Computed values

compound; symmetry; experimental value; theory; remark; total magnetic moment per atom [Bohr magnetons per atom]
Zn2InPS2; No. 36; -; r²SCAN+rVV10; -; 0.0
MoF3; R-3c; -; r²SCAN+U; -; 0.0
Cu2BeGeS4; No. 121; -; r²SCAN; -; 0.0
HoCo3B2; No. 191; saturation moment per atom = 1.627 μB (magnetization at 4.2 K up to 7 T); r²SCAN; 4f moments left out; 0.0
ReOsB4; No. 25; -; r²SCAN; -; 0.0
Sc3ReC4; Immm; -; r²SCAN; -; 0.0
BaLaThCu3Bi4; No. 9; -; r²SCAN+rVV10; -; 0.0
K2PrSbS4; No. 8; -; r²SCAN+rVV10; 4f moments left out; 0.0
K7Ba5Cu7O12; No. 8; -; r²SCAN+U; -; 0.0
LiBa2AgB2S6; P21/c; -; HSE06; -; 0.0
ordered GaSb0.5P0.5; No. 122; -; r²SCAN; -; 0.0
NaTi2BrCl8; P21/m; -; r²SCAN+U+rVV10; -; 0.0
MoGeSi; I4mm; -; r²SCAN; -; 0.0
Cu2BeSnS4; I-42m; -; r²SCAN; -; 0.0
AlTiN2; No. 129; -; r²SCAN+rVV10; -; 0.0
CoRu; Pmma; -; r²SCAN; -; 0.0
SiOS; I41/a; -; r²SCAN; -; 0.0
Fe8Co3Cu; No. 123; -; r²SCAN; -; 2.2
Pb3MoO6; No. 36; -; HSE06; -; 0.0
BeWO4; No. 88; -; r²SCAN+U; -; 0.0
C6H8BN3; No. 9; -; r²SCAN+D4; -; 0.0
Au4Be3; R3; -; r²SCAN; -; 0.0
KTl3Te2SeS; No. 4; -; optB86b-vdW; -; 0.0
Ti2VO6; No. 84; -; r²SCANh; -; 0.0
Pt4ZnSi3; No. 31; -; GGA-PBEsol; -; 0.0
Ge5Te6; No. 166; -; r²SCAN+rVV10; -; 0.0
alpha-NdB3O6; -; -; GGA-PBEsol; 4f moments left out; 0.0
WSeS; No. 164; -; r²SCAN+D4; -; 0.0
BaCaMgWN4; No. 11; -; r²SCAN; -; 0.0
HfTa6TeO20; No. 115; -; HSE06; -; 0.0
RuIn3; No. 136; -; r²SCAN; -; 0.0
PbTiO3; No. 186; -; r²SCAN; -; 0.0